DFT results

* MoB3 (R-3m): LDA volume 8.8 Å^3/atom
* hexagonal GaP (gallium monophosphide) (#187): LDA volume 16.7 Å^3/atom [experiment: GaP (F-43m): volume = 20.24 Å³/atom (diffraction)]
* HfCuGa (P-6m2): r²SCAN volume 16.0 Å^3/atom
* tetragonal Ti4RhPd (#123), -3% equibiaxial strain in (001): HSE06 volume 15.3 Å^3/atom
* monoclinic Cd2Si2PSbAs2 (#5), -1% [010] uniaxial strain: PET-MAD-S 1.6 (machine-learned potential) volume 24.6 Å^3/atom
* WPd6Zn (P4/mmm): PBEsol volume 14.4 Å^3/atom
* orthorhombic magnesium silicon nitride, +2.25% equibiaxial strain in (100): r²SCAN+D4 volume 10.8 Å^3/atom
* orthorhombic ZrSe5 (#63), -0.8% [001] uniaxial strain: HSE06+D3(BJ) volume 24.4 Å^3/atom